DFT results

- AgF (Pm-3m): revPBE+D3(BJ) (remark: doubtful) density of states within about 0.4 eV of the Fermi energy 0.115 states/eV per atom
- anatase-type zirconium(IV) oxide (110) surface, 5.6 Å thick: HSE06@PBE electron affinity χ 2.10 eV; vs lab value: ZrO2 (phase not stated): electron affinity = 2.5 eV
- WTi3Se5Te3 (P3m1, No. 156): rVV10 atomic volume 24.3 Å³/atom
- Ge2TeSe, atomically thin sheet: PET-OMAD-S (machine-learned potential) alloy formation energy referenced to the corresponding GeTe and GeSe sheets 4.594 meV/atom
- CdSn5O6 (Pmm2), Bi substituting for Sn (site 2 of 3), 1 in 10: PBE+D3 density of states within about 0.4 eV of the Fermi energy 0.134 states/eV per atom
- wilkmanite (Ni3Se4) (C2/m), (001) surface, 15.8 Å film: PW91 density of states within about 0.2 eV of the Fermi energy 0.706 states/eV per atom
- TiGe2O6 (C2), (001) surface, 11.6 Å film: HSE06 E_vac − E_VBM 9.54 eV
- AgAuCu2Al8 (C222, No. 21): PET-MAD-S 1.6 (machine-learned potential) (remark: doubtful: the cell and its end members may not have kept one structure) energy of mixing ΔE_mix (reference states: AuCuAl4 and AgCuAl4, both in space group Cmme) -4.222 meV/atom
- CdGeBr6 (R3, No. 146), atomically thin sheet, 3 layers thick: r2SCAN+D3(BJ) cleaving energy 0.20 J/m^2
- Y2Pt2BiSb (R3m, No. 160): PBE E_form -1.13 eV per atom
- ThCr2Si2-type SrCo2P2 (101) surface, 3.5 Å thick: PBE highest spin moment of any atom 0.682 Bohr magnetons
- WMoSe4 (P-6m2, No. 187), neutral V_{Se} center (next to 3 Mo), 24-site supercell, all Δμ = 0 relative to the elemental phases: LDA (remark: doubtful: it includes the strain energy of another functional's geometry) energy of formation 3.27 eV
- Ba4Mg2In2Si3Ge (Fmm2, No. 42), neutral V_{In} center, 24-site supercell, all Δμ = 0 relative to the elemental phases: PBEsol energy of formation 1.59 eV
- ZrSSe (P3m1, No. 156), atomically thin sheet, 5 layers thick: PBE+D3(BJ) theoretical bandgap 0.43 eV; vs lab value: bulk ZrSSe (alloy, P-3m1): band gap = 1.32 eV (optical absorption)
- Ti3NbAl2C2 (P3m1, No. 156), neutral V_{Ti} center (site 2 of 3), 32 atoms per supercell: PBE (remark: doubtful) density of states within about 0.4 eV of the Fermi energy 0.549 states/eV per atom
- PtNiSi2 (Pmc21, No. 26): SevenNet-0 (machine-learned potential) E_form -0.60 eV per atom
- SrBiTe2F, sheet: r2SCAN (remark: doubtful: the k-mesh, or the interpolation on it, may be too coarse) E_vac − E_VBM 5.21 eV
- In4P3Sb (Amm2, No. 38), neutral P_{Sb} center, 32 atoms per supercell: PBEsol theoretical energy gap between occupied and unoccupied states 0.000 eV
- CsGaS2-mC16, neutral V_{Ga} center, 32-site supercell, all Δμ = 0 relative to the elemental phases: SevenNet-l3i5+D3(BJ) (machine-learned potential) energy of formation 3.39 eV
- NaTaO3 (R3c): SevenNet-l3i5+D3(BJ) (machine-learned potential) (remark: doubtful: the cell is unstable against strain in DFT) arithmetic mean of the Voigt and Reuss shear moduli 48.38 GPa, Hill-averaged Young's modulus 130.0 GPa, elastic stiffness coefficient c11 251.1 GPa, elastic stiffness coefficient c12 83.23 GPa, elastic stiffness coefficient c13 86.86 GPa, elastic stiffness coefficient c33 231.9 GPa
- HfTiTaN3 (11-20) surface (P3m1, No. 156), 9.2 Å thick: PET-OMAD-S (machine-learned potential) surface energy σ 2.52 J/m^2
- Li4Cu3AgS4 (I-42m, No. 121): PBEsol E_form -0.72 eV per atom
- FePtNi2 (Cmmm, No. 65), Pd_{Ni} center, 25% Pd doping: r2SCAN density of states within about 0.4 eV of the Fermi energy 0.740 states/eV per atom, spin polarization near the Fermi level -57.19 %, net spin magnetic moment per cell 9.437 Bohr magnetons, highest spin moment of any atom 3.250 Bohr magnetons
- hexagonal nickel monoselenide (10-10) surface, 12.5 Å thick: MACE-MPA-0 (machine-learned potential) surface energy σ 0.47 J/m^2
- Y5Si3 (P63/mcm, No. 193), Ge_{Si} center, 1-in-12 replacement: rev-vdW-DF2 (remark: doubtful: it includes the strain energy of another functional's geometry) substitution energy -0.30 eV
- TaMo4 (I4/m): LDA unit cell dimension a 7.027 Å, unit-cell edge length c 3.140 Å
- Al3Sn (I4/mmm), (100) surface, 8.5 Å film: revPBE+SOC (remark: doubtful: it includes the strain energy of another functional's geometry) surface energy σ 0.44 J/m^2
- scheelite-type rubidium pertechnetate (001) surface, 9.8 Å thick: LDA theoretical bandgap 3.58 eV
- MoSeTe (P-3m1), sheet, 3 layers: rev-vdW-DF2 theoretical bandgap 0.51 eV
- Ga2AlAs3 (100) surface (Imm2, No. 44), 4.0 Å thick: r2SCAN+D3(BJ)-ATM electron affinity χ 3.60 eV
- CdZnSSe (11-20) surface (P3m1, No. 156), 8.1 Å thick: PBEsol theoretical direct band gap 1.961 eV; vs lab value: Cd0.5Zn0.5S0.5Se0.5 (wurtzite, P63mc): band gap = 2.43 eV (film, 300 K, optical transmission)
- Ge4STe3 (Pm, No. 6): r2SCAN+rVV10 theoretical bandgap 0.19 eV